How well do first-principles methods describe RbBe2P3O10 (C2/c)?

### Volume
| source | value | notes |
|---|---|---|
| r2SCAN | 13.22 Å³/atom | calculated |
| measured | 13.11 Å³/atom | diffraction |